We ran a learned potential, which relaxed it where DFT didn't on Ni2BeSi2 (P-3m1) and found that its volume, as a learned potential alone relaxes it is 11.22 Å³ per atom, its formation energy, as a learned potential alone relaxes it is -0.445 eV per atom and its energy above rivals, as a learned potential alone relaxes it is -31 meV per atom.
When KZr3C2O2 (P3m1) is calculated with PBEsol, the theoretical band gap is 0.0 eV.
We ran r2SCAN on NaLaSiO4 (Pnma) and found that its density is 4.14 g/cm³, its energy above competing phases is 12 meV/atom and its cohesive energy is 6.16 eV/atom.
In the lab, CuMnO2 (C2/m) shows a volume of 11.38 Å³/atom (diffraction). When monoclinic CuMnO2 is calculated with r2SCAN+U, the volume is 12 Å³/atom.
We ran r2SCAN+rVV10 on CaIn5N2 (P-3m1) and found that its highest plasma frequency of any direction is 4.96 eV and its difference between the highest and the lowest plasma frequency is 3.84 eV.
We ran r2SCAN on LiPt3Sn2 (R-3m) and found that its net moment is 0.0 μB/atom.
When WO2I2 (I4/mmm) is calculated with rev-vdW-DF2, the volume is 25 Å³/atom.
When Ba2(O2)F2 (C2/m) is calculated with BEEF-vdW, the density is 5.01 g/cm³.
When NaCaYCdF8 (I-4m2) is calculated with Boltzmann equation in r2SCAN, the mean lattice thermal conductivity at 300 K by the Boltzmann equation in r2SCAN is 3.23 W/(m K).
When CaI3(SCN) (P21) is calculated with r2SCAN+rVV10 (remark: without LO-TO splitting), the top optical phonon is 2170 cm-1.
When YMg2Ni (Cmcm) is calculated with r2SCAN, the width of the hyperbolic range of photon energy is 0.00 eV, the chroma C* is 3, the lightness L* is 86, the redness a* is 0.00, the yellowness b* is 3 and the least plasma energy over polarisations is 2.78 eV.
We ran r2SCAN on Tl2InBr2Cl (P-3m1) and found that its electronic permittivity is 5.98.
When UFe3B2 (P6/mmm) is calculated with r2SCAN, the net moment is 0.2 μB/atom.
We ran r2SCAN+D4, averaged at 300 K on WS4 (C2) and found that its mean hole mass is 1.69 mₑ.
We ran r2SCAN on SrCa3N2Br2 (Pm) and found that its volume is 21 Å³/atom.
When K2PdP2 (Cmcm) is calculated with r2SCAN, the electronic permittivity by r2SCAN is 6.85.